DFT results

PtNiNb₅Ti in Pmm2 ((100) in-plane biaxial strain of -0.75%) was studied in HSE06, where its mean atomic volume equals 16 Å^3/atom.
Within PBEsol, IrKTe₂ in P3̄m1 is found to have a mean atomic volume of 28 Å^3/atom.
Within HSE06, Sc₃Y₂LaO₉ in Cm is found to have a mean Sc-site bond distance (CN = 6) of 2.195 Å.
Within PET-OMat-S (machine-learned potential), tin ditelluride in Pa3̄ ((111) in-plane biaxial strain of -1.5%) is found to have an elastic strain energy of 1.186 meV per atom and an avg. in-plane stress (+ = tension) of -0.354 GPa.
orthorhombic indium tungstate ((001) in-plane biaxial strain of -1.5%) was studied in DD-RSH-CAM, where its computed band-gap energy equals 8.6 eV.
Within MACE-MPA-0 (machine-learned potential), SnCo₃Y₃ in Cmcm is found to have a shear modulus (VRH average) of 35.54 GPa, a modulus of elasticity (Hill average) of 92.83 GPa, a Voigt-Reuss-Hill Poisson ratio ν_VRH of 0.306, a polycrystalline longitudinal elastic wave velocity v_l of 4.382 km/s, a transverse elastic wave velocity in the polycrystal of 2.317 km/s and a Debye temperature from elastic wave velocities of 283.4 K.
Within BEEF-vdW, CuPt₂Co in P4/mmm is found to have a net magnetization of 0.6 μ_B/atom.
stannite ZnAg₂SiSe₄ ((001) in-plane biaxial strain of -0.5%) was studied in r2SCAN, where its computed direct gap E_g,dir equals 0.911 eV.
Within HSE06, Na2SeS in P63mc (-1.6% biaxial strain in the (10-10) plane) is found to have a computed direct gap E_g,dir of 1.887 eV, an elastic strain energy of 2.441 meV per atom and an avg. in-plane stress (+ = tension) of -0.789 GPa.
Within r2SCAN+rVV10, lead sulfide in P6₃mc (using the PbSe cell parameters) is found to have a mean nearest-neighbour (NN) spacing of 2.718 Å and a mean S-site bond distance (CN = 3) of 2.718 Å.
Within evGW@r2SCAN, C₂I₄O₂Pt₂ in C2/c (P = 4 GPa) is found to have a computed direct gap E_g,dir of 3.049 eV.
CaH2F4 in Fddd was studied in GLLB-SC, where its computed direct gap E_g,dir equals 13.69 eV.
Within PBEsol, GaSrSiH in P3m1 (+2.4% biaxial strain in (101̄0), no Poisson relaxation) (remark: doubtful: two programs disagree under PBEsol) is found to have a directional harmonic mean hole mass ⟨1/m_h*⟩⁻¹ of 0.542 m₀.
Bi₂AcLi₃ in P3̄m1 was studied in PBEsol, where its shear modulus (VRH average) equals 26.77 GPa, its modulus of elasticity (Hill average) equals 65.16 GPa, its second-order elastic constant C11 equals 81.08 GPa, its second-order elastic constant C12 equals 13.79 GPa, its second-order elastic constant C13 equals 19.24 GPa and its second-order elastic constant C33 equals 78.53 GPa.
cubic double perovskite BYNO ((001) in-plane biaxial strain of +0.8%) was studied in PET-OMAD-S (machine-learned potential), where its mean atomic volume equals 15 Å^3/atom. When unstrained Ba2YNbO6 (Fm-3m) is measured, the volume is 14.99 Å³/atom (diffraction).
Within PBEsol, Al₃GaMg₂O₈ in R3m ((101̄0) in-plane biaxial strain of +2.4%) is found to have an effective mass of electrons of 0.33 m₀.